First-principles data

formula, space group, theory, cell volume per atom [Å3/atom], expt.
Sc2Rh3Ge5, C2/c, DFT (PBEsol), 16.6, -
orthorhombic CuZr₃C, Cmcm, DFT (r2SCAN), 17.2, -
RbScSnO4, C2/m, hybrid DFT (HSE06), 16.8, -
monoclinic Mn₅O₈, C2/m, r2SCAN+rVV10, 10.2, volume = 10.42 Å³/atom (diffraction)